First-principles data

Q: What does GGA-PBE give for a MgZn2-type Re2Zr(10-10) slab (t_film = 9.2 Å)?
A: The nearest-neighbor distance averaged over all atoms is 2.708 Å, the separation of the film's two opposite outermost atomic planes is 7.383 Å and the minimum nearest-neighbour distance is 2.536 Å.

Task: estimate the r2SCAN meta-GGA result for the (10-10) surface of MoCrC2 (space group P-3m1) (4.9 Å film) (remark: doubtful).
Answer: DOS near EF (about ±0.2 eV) 0.836 states/eV per atom

Task: estimate the r2SCAN meta-GGA result for Hf substituting for Zr in TiZrCN (space group R3m) (1 in 7).
Answer: DOS near EF (about ±0.4 eV) 0.285 states/eV per atom

Task: estimate the HSEsol result for the (100) surface of LaSi2NbO8 (space group I-4m2) (10.3 Å film).
Answer: CBM depth below vacuum 4.2 eV

Task: estimate the PET-OMat-S (machine-learned potential) result for PtNiCoFe (space group Imm2, No. 44).
Answer: volume per atom 12 A^3/atom

Q: What does GGA-PBE give for Al4Ni3 (space group C2/m, No. 12) (remark: doubtful: it includes the strain energy of another functional's geometry)?
A: The E_f is -0.4 eV/atom.

Task: estimate the GGA-PBE result for a B33 NiZr(001) slab (space group Cmcm, No. 63) (t_film = 10.1 Å).
Answer: calculated bandgap 0.0 eV
Measurements on bulk NiZr (CrB type, Cmcm) find a band gap of 0 eV (a metal, no gap).

Q: What does HSE03 give for a GeSiO4(010) slab (space group Cmmm, No. 65) (t_film = 6.1 Å)?
A: The CBM depth below vacuum is 5.0 eV.

Q: What does r2SCAN meta-GGA give for a 2D form of Bi3Sb3Se3Te5S (remark: doubtful)?
A: The CBM depth below vacuum is 4.2 eV.

Q: What does GGA-PBEsol give for an antimony-on-tungsten substitution (SbW) (site 2 of 2) in MoW2NbSe8 (space group P3m1, No. 156) (1-in-8 replacement) (remark: doubtful: it includes the strain energy of another functional's geometry)?
A: The ΔE_sub is 4.5 eV.

Task: estimate the GGA-PBE result for an AgLiF2(100) slab (space group Pmn2_1, No. 31) (t_film = 7.8 Å).
Answer: calculated smallest direct gap 1.744 eV

Q: What does GGA-PBE give for a neutral Se vacancy in MnSe (space group R-3m) (28-atom cell)?
A: The average displacement of first-nearest-neighbor atoms away from the defect site is -0.552 Å and the maximum atomic displacement in the host lattice is 1.810 Å.

Q: What does GGA-PBE give for a RuMoP(10-10) slab (space group P-62m, No. 189) (t_film = 21.0 Å)?
A: The calculated bandgap is 0.0 eV.
In the lab, bulk RuMoP (Pnma) shows a band gap of 0 eV (a metal, no gap).

Q: What does r2SCAN meta-GGA give for the (100) surface of Ge5Si (space group Imm2) (4.0 Å film, hydrogen-capped)?
A: The calculated smallest direct gap is 2.321 eV.

Task: estimate the GGA-PBE result for an arsenic-on-silicon substitution (AsSi) in NiCoSi4 (space group P4/mmm, No. 123) (6.25% As doping, -1% biaxial strain in the (001) plane).
Answer: DOS near EF (about ±0.4 eV) 0.199 states/eV per atom

Q: What does GGA-PBE give for a carbon-on-nitrogen substitution (CN) in InScN2 (space group R-3m, No. 166) (1-in-14 replacement) (remark: doubtful: it includes the strain energy of another functional's geometry)?
A: The ΔE_sub is 3.4 eV.

Q: What does optB88-vdW give for a neutral vacant tungsten site (VW) in MoWN2 (space group P3m1, No. 156) (biaxial ε∥ = +1% on (0001), 36 atoms/cell)?
A: The DOS near EF (about ±0.4 eV) is 0.486 states/eV per atom.

Q: What does GGA-PBE give for a wurtzite AlN(10-10) slab (t_film = 8.1 Å)?
A: The nearest-neighbor distance averaged over all atoms is 1.831 Å, the separation of the film's two opposite outermost atomic planes is 6.224 Å and the minimum nearest-neighbour distance is 1.775 Å.

Q: What does vdW-DF-C09 give for a neutral vacant oxygen site (VO) (site 4 of 4) in ZrHfO4 (space group Pc, No. 7) (calculated in a cell of 24 atoms)?
A: The calculated widest band gap in the vicinity of the Fermi level is 2.221 eV and the calculated E_LUMO − E_HOMO is 1.169 eV.

Q: What does DFT-LDA give for a neutral selenium interstitial (Se(i)) in ZrSeF2 (space group P4/mmm, No. 123) (vs. pure elements, 32 atoms/cell) (remark: doubtful: it includes the strain energy of another functional's geometry)?
A: The ΔEf is 0.0 eV.

Q: What does MACE-MPA-0 (machine-learned potential) give for a neutral zirconium interstitial (Zr(i)) in SnZrBa2O6 (space group P4/mmm, No. 123) (vs. pure elements, 30 atoms/cell)?
A: The ΔEf is 5.0 eV.

Q: What does GGA-PBEsol give for Mg3Se2S (space group Cmc2_1, No. 36)?
A: The average distance from S to its 4 nearest neighbors is 2.451 Å.

Q: What does r2SCAN meta-GGA give for a 211 MAX phase AlV2C(11-20) slab (t_film = 5.8 Å)?
A: The workfunction is 4.0 eV.

Q: What does DFT-LDA give for an indium-on-tin substitution (InSn) in TiSnBa2O6 (space group Fm-3m, No. 225) (1-in-4 replacement) (remark: doubtful)?
A: The total spin magnetic moment of the cell is 0.328 Bohr magnetons and the maximum site-projected spin moment is 0.026 Bohr magnetons.

Q: What does GGA-PBEsol give for a 2D form of Sn3S2Se4?
A: The E_vac − E_VBM is 6.2 eV.

Task: estimate the r2SCAN meta-GGA result for V substituting for Zr (site 2 of 4) in Zr4PtPd3Si4 (space group Pm) (1 in 8).
Answer: total spin magnetic moment of the cell 0.978 Bohr magnetons and maximum site-projected spin moment 1.585 Bohr magnetons

Task: estimate the r2SCAN meta-GGA result for a gold-on-zinc substitution (AuZn) in ZnNaSb (space group P4/nmm, No. 129) (1-in-8 replacement).
Answer: lattice parameter along the a axis 4.395 Å, unit cell dimension c 7.496 Å, avg. dopant–NN distance (4 neighbors) 2.840 Å and change in average atomic volume -0.449 %

Task: estimate the GGA-PBEsol result for Ti3NbO8 (space group C2/m, No. 12).
Answer: lattice parameter along the a axis 9.313 Å, b-axis length 5.927 Å, unit cell dimension c 4.656 Å, calculated density 4.710 g/cc, nearest-neighbor distance averaged over all atoms 1.967 Å and angle β between the conventional lattice vectors a and c 90.44 deg

Task: estimate the r2SCAN meta-GGA result for Ni2MoHfSi8 (space group P2/m, No. 10).
Answer: DOS near EF (about ±0.4 eV) 0.358 states/eV per atom

Q: What does MACE-MPA-0 (machine-learned potential) give for a neutral vacant phosphorus site (VP) (site 4 of 6) in Al2Ga3InP6 (space group P3m1, No. 156) (vs. pure elements, 36 atoms/cell)?
A: The ΔEf is 3.1 eV.

Q: What does DFT-LDA give for a GaIn2As2Sb(100) slab (space group Imm2, No. 44) (t_film = 8.6 Å)?
A: The E_vac − E_VBM is 5.1 eV.

Q: What does GGA-PBEsol give for an AlTiO3(11-20) slab (space group R3c, No. 161) (t_film = 9.9 Å)?
A: The workfunction is 3.8 eV.